Calculated properties

* NaCl-type ScP, under an applied pressure of 16 GPa: GGA-PBE (remark: without LO-TO splitting) highest zone-center phonon 384 cm⁻¹
* SnTiSSe₃ (P3m1, trigonal): PET-MAD-S 1.6+D3(BJ) (machine-learned potential) (remark: without LO-TO splitting) highest zone-center phonon 322 cm⁻¹
* CdHgSe₂ (P3m1, trigonal), -4.5% equibiaxial strain in (11-20): PBE+D3 (remark: without LO-TO splitting) highest zone-center phonon 194 cm⁻¹
* hexagonal LaCl₃, -0.8% equibiaxial strain in (0001): GGA-PBE (remark: without LO-TO splitting) highest zone-center phonon 243 cm⁻¹; vs experiment: unstrained LaCl3 (P63/m): highest zone-centre phonon = 217 cm⁻¹ (Raman scattering)